Simulation summary

Task: estimate the PBEsol result for PtRh5B6 (space group R32) (ε_biax = +0.5% in the (0001) plane).
Answer: lattice strain Δd/d_0 of the (0001) planes -0.768 %

Task: estimate the PBE+D3(BJ) result for HfVS2Se2 (space group P-3m1).
Answer: volume 20.0 Å^3/atom

Task: estimate the PBE+U result for Nb2ZnNi3O9 (space group P3c1).
Answer: ΔH_f -2.15 eV atom⁻¹

Task: estimate the PW91 result for Ni6FeMn (space group P4/mmm).
Answer: magnetic moment per atom 1.23 μB/atom

Task: estimate the PBEsol result for AlScP2 (space group P3m1).
Answer: ΔH_f -0.69 eV atom⁻¹

Task: estimate the PBEsol result for ordered Si2.5Ge0.5N4 (space group Pm) (uniaxial strain ε = +1.5% along [100]).
Answer: distance from N to its farthest first-shell neighbor 1.841 Å and average strain perpendicular to the loading direction -0.414 %

Q: What does PBE give for CdCuS2 (space group R3m)?
A: The lowest zone-center optical phonon frequency (negative if imaginary) is 48.50 cm-1.

Task: estimate the r²SCAN result for ScGdSi4 (space group I-4m2).
Answer: magnetic moment per atom 1.17 μB/atom

Task: estimate the PBEsol result for NaCl-type molybdenum mononitride.
Answer: density of states N(E) averaged over approximately E_F ± 0.2 eV 0.801 states/eV per atom, average electron speed at the Fermi level 6.370 10⁵ m/s and ΔE relative to P63mc 398.8 meV/atom

Q: What does LDA give for Ge2Si (space group Pmn2_1)?
A: The ΔH_f is 0.02 eV atom⁻¹.

Task: estimate the PET-MAD-S 1.6 (machine-learned potential) result for Pb2NBr (space group R-3m).
Answer: shear modulus (VRH average) 20.82 GPa, Young's modulus (Voigt–Reuss–Hill average) 55.56 GPa, stiffness matrix element C11 76.96 GPa, stiffness matrix element C12 44.95 GPa, stiffness matrix element C13 39.30 GPa and stiffness matrix element C33 104.3 GPa

Task: estimate the MACE-MPA-0 (machine-learned potential) result for Cu3Rh (space group R-3m) (remark: without LO-TO splitting).
Answer: ω_max(Γ) 234 cm-1

Task: estimate the MACE-MPA-0 (machine-learned potential) result for orthorhombic copper(II) selenide.
Answer: ΔE relative to P63/mmc -11.03 meV/atom

Q: What does PBE give for ordered Ga0.5Al0.5P0.5Sb0.5 (space group I2_12_12_1) (remark: without LO-TO splitting)?
A: The ω_max(Γ) is 369 cm-1.

Task: estimate the PBE result for tetragonal calcium titanate (space group I4/mcm) (ε_biax = -2% in the (001) plane).
Answer: volume 11.1 Å^3/atom
When unstrained CaTiO3 (I4/mcm) is measured, the volume is 11.76 Å³/atom (298 K, diffraction).

Q: What does SevenNet-l3i5+D3(BJ) (machine-learned potential) give for ordered Na0.75Li0.25Cl0.75I0.25 (space group R3m) (ε_biax = +2% in the (0001) plane)?
A: The strain energy is 2.511 meV/atom and the average in-plane stress (tensile positive) is 0.850 GPa.

Q: What does LAK give for In3Au5Se4 (space group C2/m)?
A: The theoretical band gap is 0.00 eV.

Task: estimate the PBEsol result for TiSi2-type titanium digermanide (uniaxial strain ε = +0.75% along [010]).
Answer: distance from Ge to its farthest first-shell neighbor 2.892 Å and average strain perpendicular to the loading direction -0.064 %

Task: estimate the LDA result for ordered Al2S1.5Se1.5 (space group P2/m).
Answer: volume 19.7 Å^3/atom

Task: estimate the PBEsol result for In3AlN2P2 (space group P3m1).
Answer: density of states N(E) averaged over approximately E_F ± 0.2 eV 0.090 states/eV per atom

Q: What does PET-MAD-S 1.6 (machine-learned potential) give for an isolated sheet of germanium selenide?
A: The lowest zone-center optical phonon frequency (negative if imaginary) is 191.4 cm-1.

Task: estimate the PET-MAD-S 1.6 (machine-learned potential) result for YSc2In2N5 (space group R3m) (-1.5% biaxial strain in the (0001) plane).
Answer: strain energy 7.438 meV/atom and average in-plane stress (tensile positive) -6.581 GPa

Task: estimate the LDA result for Au5In3O4 (space group C2/m) (remark: doubtful: it includes the strain energy of another functional's geometry).
Answer: ΔH_f -0.24 eV atom⁻¹

Q: What does r²SCAN give for cubic BaTiO3 (space group Pm-3m)?
A: The ΔH_f is -3.40 eV atom⁻¹.
Experimentally, BaTiO3 (P4mm) has a formation enthalpy of -1659.8 kJ/mol (298 K).

Q: What does GW (G0W0@PBE) give for zinc blende aluminum antimonide (ε_biax = +3% in the (111) plane)?
A: The theoretical band gap is 1.13 eV.
Measurements on unstrained AlSb (sphalerite, F-43m) find a band gap of 1.6 eV (298 K).

Task: estimate the r²SCAN result for NbWCN (space group Pm).
Answer: crystal density 10.84 g/cm3, average nearest-neighbor distance ⟨d_NN⟩ 2.044 Å, a-axis lattice constant 5.288 Å, lattice parameter b 3.030 Å, unit-cell edge length c 5.989 Å and conventional unit cell angle β 105.0 degrees

Task: estimate the r²SCAN result for AlIn2Sb3 (space group P3m1).
Answer: shear modulus (VRH average) 25.78 GPa, Young's modulus (Voigt–Reuss–Hill average) 65.55 GPa, stiffness matrix element C11 86.80 GPa, stiffness matrix element C12 30.70 GPa and stiffness matrix element C13 25.66 GPa

Task: estimate the LDA result for rhombohedral Bi (space group R-3m).
Answer: density of states N(E) averaged over approximately E_F ± 0.4 eV 0.193 states/eV per atom

Q: What does PBE+D3 give for 1T-SnSSe (uniaxial strain ε = +3.6% along [11-20])?
A: The m_e* is 0.36 m0.

Task: estimate the PBE result for antifluorite sodium oxide (remark: without LO-TO splitting).
Answer: ω_max(Γ) 268 cm-1

Task: estimate the LDA result for VHI (space group P6_3/mmc) (at p = 6 GPa).
Answer: density of states N(E) averaged over approximately E_F ± 0.2 eV 1.057 states/eV per atom, spin polarisation of the electronic states near the Fermi level 99.78 % and largest on-site spin moment 2.494 μ_B

Task: estimate the MACE-MPA-0 (machine-learned potential) result for SnZrSr2O6 (space group Fm-3m) (lattice fixed to that of Ba2ZrSnO6).
Answer: lowest zone-center optical phonon frequency (negative if imaginary) -146.4 cm-1